At the DFT (LDA) level, PtSTe (P3m1) (on the lattice of SnSTe) (remark: doubtful: so small a gap may close between the k-points) shows a theoretical bandgap energy of 0.1 eV.
At the PET-OMat-S (machine-learned potential) level, Mg₆S₄SeTe (P3m1) shows a frequency of the lowest Γ-point optical mode (negative values denote imaginary frequencies) of 29.54 cm-1.
According to DFT-PBE, SnSiO₄ (Cmmm) (+1.5% biaxial strain in the (001) plane, other dimensions held) (remark: without LO-TO splitting) has a highest phonon wavenumber at q = 0 (without LO–TO splitting) of 763 cm-1.
At the PET-MAD-S 1.6 (machine-learned potential) level, CdHgTe2 (P-4m2) (+1% uniaxial strain along [100]) (remark: without LO-TO splitting) shows a highest phonon wavenumber at q = 0 (without LO–TO splitting) of 143 cm-1.
Experiment gives GaS (3-layer polytype, R-3m) a band gap of 2.55 eV (film, room-temperature photoluminescence). At the HSE06@PBE level, GaS (R-3m) shows a theoretical bandgap energy of 2.3 eV.
Experiment gives unstrained RbF (rock salt, Fm-3m) a band gap of 10.3 eV (mostly low-temperature values). At the HSE06@PBE level, B1 rubidium fluoride (-3% biaxial strain in the (110) plane, other dimensions held) shows a theoretical smallest direct gap of 7.890 eV.
According to DFT-PBE, Mo₂Rh (Fm3̄m) has an average volume per atom of 18 Å³/atom.
At the AM05 level, KNaSeO₄ (P3̄m1) shows an electron band mass of 0.58 m_e.
At the PET-MAD-S 1.6 (machine-learned potential) level, HfZrTiN₃ (Imm2) (+0.8% biaxial strain in the (001) plane) shows an average volume per atom of 11 Å³/atom.
According to optB88-vdW, Pb₂HfNbO₆ (P4/mmm) (+1.5% biaxial strain in the (001) plane) (remark: doubtful: the cell isn't fully relaxed) has a DOS within ~0.2 eV of E_F of 0.397 states/eV per atom, a strain energy E_s of 6.646 meV per atom and an average of the two in-plane principal stresses (tension taken as positive) of 4.581 GPa.
Experiment gives unstrained RbCl (rocksalt, Fm-3m) a band gap of 8.2 eV (80 K, direct, Γ15(3/2)-Γ1 interband threshold, optical absorption). At the DFT-PBEsol level, rubidium chloride (Fm3̄m) (on the lattice of KCl) shows a theoretical bandgap energy of 5.3 eV.
At the GFN1-xTB (tight binding) level, SnSi₅Ge₆ (C2) (+1% biaxial strain in the (010) plane) shows a hole conductivity effective mass (directional harmonic mean) of 0.176 m_e, a strain energy E_s of 1.564 meV per atom and an average of the two in-plane principal stresses (tension taken as positive) of 1.043 GPa.